Simulation summary

Formula	Space group	Case	measured	Functional	Result
PbTiO3	No. 221	at 20 GPa	PbTiO3 (P4mm) at ambient pressure: volume = 12.66 Å³/atom (90 K, diffraction)	optB88-vdW	mean atomic volume 11 Å3/atom
ordered In0.5Al0.5Sb	No. 160	uniaxial [0001] strain of -3%	-	GW (G0W0 from PBE)	calculated bandgap energy 0.8 eV
wurtzite BeSe	-	(0001) biaxial strain, ε = -3%	-	MACE-MPA-0 (machine-learned potential)	E(ε) − E(0) 19.06 meV/atom; mean biaxial stress (tension positive) -5.895 GPa
SnC3	P-4m2	+0.8% uniaxial strain along [001]	-	PBE	unit cell dimension a 2.976 angstrom; c-axis lattice parameter 4.703 angstrom; crystal density 6.169 g cm⁻³; average nearest-neighbour interatomic distance 1.810 angstrom; minimum distance from Sn to its nearest neighbors 2.126 angstrom; longest center-to-vertex distance in the Sn coordination polyhedron 2.126 angstrom
ordered Sn0.2Si0.8	No. 8	(010) biaxial strain, ε = +0.5%	-	GFN1-xTB (tight binding)	E(ε) − E(0) 0.580 meV/atom; mean biaxial stress (tension positive) 0.778 GPa
2H-WSe2	-	(0001) biaxial strain, ε = -3%	WSe2 (2H (Bernal-stacked) bilayer, P63/mmc): hole mass = 0.38 m_e (few layers, 2 layers, scanning SET compressibility)	LDA	directionally averaged hole effective mass (harmonic mean) 0.484 m_0
CuCd4As3	No. 187	-	-	SCAN	near-Fermi-level density of states (DOS, window half-width ≈ 0.2 eV) 0.296 states/eV per atom
ordered MoS1.5Se0.5	No. 10	-	-	PET-MAD-S 1.6+D3(BJ) (machine-learned potential)	formation energy from the elements -1.0 eV per atom